Computed values

With rVV10, we obtain for a vanadium-for-Nb substitution in NbReS4 in P-1, #2 (substitution level 1/6) (remark: doubtful: the cells may differ in a second way, such as a distortion that only some of them made, so their differences needn't come from the stated change) an energy of substitution of 0.41 eV.
Calculations on Br substituting for S (site 1 of 2) in 4H-ZnS in P63mc (1 in 16) with r2SCAN+D3(BJ)-ATM+SOC (remark: doubtful: this method may have relaxed the cell to another structure than the given one) yield an energy of substitution of 2.41 eV.
With r2SCAN, we obtain for a (110)-oriented MgHf3N surface in Cmcm, #63 (t_film = 12.5 Å) a work function Φ of 3.27 eV.
Calculations on CaSn2Te3 in P-3m1, #164 with PBEsol yield a conduction-band effective mass of 0.15 m_0.
With PET-OMat-S (machine-learned potential), we obtain for Co4Pd5Ni4 in I4/m, #87 a volume per atom of 12.7 Å3/atom.
Calculations on a (010)-oriented CsCNSe surface in Pnma, #62 (t_film = 9.5 Å) with HSE12 yield a calculated electronic band gap of 4.93 eV.
With mBEEF, we obtain for Si substituting for W in wolframite-type MgWO4 in P2/c (1 in 4) (remark: doubtful: it includes the strain energy of another functional's geometry) an energy of substitution of 3.08 eV.
With WC, we obtain for a (110)-oriented Sc5PdGa4 surface in P4/mmm, #123 (t_film = 9.4 Å) a density of states within about 0.2 eV of the Fermi energy of 0.821 states/eV per atom.
Calculations on MgScPd4Ga2 in R-3m, #166 with r2SCAN yield an a-axis length of 4.447 angstrom and a lattice parameter c of 21.61 angstrom.
Calculations on Au substituting for Ge in ilmenite-type MgGeO3 in R-3 (1 in 14) with r2SCAN+rVV10 yield a net μ_spin per cell of 1 μB and a highest spin magnetic moment among all atomic sites of 0.380 μB.
With OFR2, we obtain for ScRuCo2C in P4/mmm, #123 a density of states within about 0.4 eV of the Fermi energy of 0.475 states/eV per atom, a spin polarisation near the Fermi level of -29.52 % and a highest spin magnetic moment among all atomic sites of 0.598 μB.
Calculations on V substituting for Ta in Ta2MoMn in P4/mmm (1 in 16) with r2SCAN yield an energy of substitution of 0.36 eV.
Calculations on CaAu4Ag2 in I4/mmm, #139 with PET-OMat-S (machine-learned potential) yield an E_form of -0.37 eV atom⁻¹.
With HSE06, we obtain for a Bi_Pt center in Pt2Al3 in P-3m1, #164 (substitution level 1/12) (remark: doubtful: it includes the strain energy of another functional's geometry) an energy of substitution of 5.59 eV.
Calculations on a Si_Co center in C15 NbCo2 (substitution level 1/16) with PET-OMat-S (machine-learned potential) yield an energy of substitution of -1.68 eV.
With PBEsol, we obtain for a Cl_C center in AgBC4N4 (silver tetracyanoborate) in P-43m, #215 (3.57% Cl doping) a net μ_spin per cell of 1 μB and a highest spin magnetic moment among all atomic sites of 0.546 μB.
With r2SCAN, we obtain for a Mn_Ti center (14-fold site) in Ti5Ni3 in P4/mmm, #123 (substitution level 1/20) an energy of substitution of 1.01 eV.
Calculations on a Co_Rh center in RhNiCu2 in I-4m2, #119 (substitution level 1/8) with r2SCAN yield an a-axis length of 3.660 angstrom, a lattice parameter c of 7.073 angstrom, a ⟨dNN⟩ (dopant site, 12-fold coordination) of 2.530 angstrom and an atomic volume change ΔΩ/Ω0 of -0.762 %.
Calculations on a (10-10)-oriented Ni2AuCuSn4 surface in P-3m1, #164 (t_film = 10.5 Å) with r2SCAN yield a density of states within about 0.2 eV of the Fermi energy of 0.527 states/eV per atom.
With HSE06, we obtain for Ca3CoMnO6 in R-3c, #167 (remark: doubtful) a calculated widest gap in the density of states around EF of 3.374 eV. As measured, Ca3CoMnO6 (R-3c) has a band gap of 1.73 eV (film, UV-visible absorption).
Calculations on a neutral Sn_i center in CaSn2Sb in P4/mmm, #123 (32 atoms/cell) with PBEsol yield a density of states within about 0.4 eV of the Fermi energy of 0.456 states/eV per atom.
With MVS, we obtain for a neutral Au vacancy in NaAuGe in Imm2 (24-atom cell) a density of states within about 0.4 eV of the Fermi energy of 0.265 states/eV per atom.
Calculations on a (10-10)-oriented Cu3Sn surface in P63/mmc, #194 (t_film = 9.5 Å) with r2SCAN yield a mean distance to the closest neighbouring atom of 2.546 angstrom, a separation of the film's two opposite outermost atomic planes of 8.042 angstrom and a minimum distance between any two atoms of 2.460 angstrom.
Calculations on Si2S3Se in Cm, #8 with r2SCAN+D4 yield an E_form of -0.74 eV atom⁻¹.
With r2SCAN, we obtain for a (010)-oriented Sc3Hf2ZrN6 surface in C2/m, #12 (t_film = 4.8 Å) a surface formation energy of 3.31 J/m².
With HSE06, we obtain for a (110)-oriented Ca2MgPAs surface in Cmc21, #36 (t_film = 12.2 Å) an electron affinity of 2.02 eV.
Calculations on RbNaMg2Bi2 in P4mm, #99 with r2SCAN yield a calculated widest gap in the density of states around EF of 0.630 eV and a calculated energy separation between the highest filled and lowest empty states of 0.630 eV.
With PBEsol, we obtain for a (010)-oriented MnBiO4 surface in Cmmm, #65 (t_film = 10.1 Å) a surface formation energy of 0.55 J/m².
Calculations on a Pd_Ni center in TaNi in P63/mmc, #194 (substitution level 1/18) with LDA (remark: doubtful: it includes the strain energy of another functional's geometry) yield an energy of substitution of 0.22 eV.
With PBEsol, we obtain for CaNb2O6 (calcium metaniobate) in C2/m, #12 an E_form of -2.92 eV atom⁻¹. In experiments on CaNb2O6 (Pbcn), the formation enthalpy is -2664 kJ/mol, or -3.068 eV/atom (powder, 298.15 K).
With r2SCAN+D3(BJ), we obtain for an Ir_Mo center in 2H-molybdenum diselenide in P63/mmc, #194 (substitution level 1/8) a calculated widest gap in the density of states around EF of 0.392 eV and a calculated energy separation between the highest filled and lowest empty states of 0.000 eV. Experiment gives undoped MoSe2 (P63/mmc) a band gap of 1.1 eV (indirect).
Calculations on a W_Nb center in NbNi5 in F-43m, #216 (substitution level 1/4) with HSE06 yield a density of states within about 0.4 eV of the Fermi energy of 0.474 states/eV per atom.